We ran DFT-HSE06 on ZrW2 in P63/mmc (on the lattice of TiW2) and found that its calculated band gap is 0.0 eV. Experiment gives unstrained ZrW2 (Fd-3m) a band gap of 0 eV (a metal, no gap).
We ran DD-PBE0 on delafossite CuO2Sc in R-3m, #166 (+4.5% biaxial strain parallel to (11-20)) and found that its calculated band gap is 3.5 eV. In experiments on unstrained CuO2Sc (3-layer polytype, R-3m), the optical gap is 3.88 eV (powder, UV-vis absorption spectra).
When tetragonal GeS2 in P42/nmc, #137 is calculated with r2SCAN0, the calculated band gap is 3.3 eV. Experimentally, GeS2 (amorphous) has an optical gap of 3.2 eV (298 K, approximate).
When monoclinic O4WZn in P2/c, #13 (at 5 gigapascals) is calculated with DFT-HSE06, the calculated band gap is 4.5 eV.
When monoclinic SSe3W2 in Cm, #8 is calculated with HSE06+D3(BJ), the calculated band gap is 1.5 eV.
When tetragonal CoCu3Pt4 in I4/mmm, #139 is calculated with DFT-HSE06, the calculated band gap is 0.0 eV.
When C14H8Se2 in Pbca (at 4 GPa) is calculated with HSE06+D3, the calculated band gap is 2.9 eV.
We ran DFT-HSE06 on Ni5Sn2 in P4/mmm (on the lattice of Pt5Sn2) and found that its calculated band gap is 0.0 eV.
We ran DFT-PBEsol on monoclinic Ga3Mo2O12W in C2/m, #12 and found that its calculated band gap is 0.0 eV.
When KSrCO3F in P-6m2 is calculated with GLLB-SC, the calculated band gap is 8.8 eV. Experimentally, it has an optical gap of 6.36 eV (single crystal, UV transmission cut-off wavelength).
When tetragonal AlNaS4Si in I-4, #82 is calculated with vdW-DF-C09, the calculated band gap is 3.7 eV.
When CaRhO in P42/mmc is calculated with DFT-PBEsol, the calculated band gap is 0.0 eV.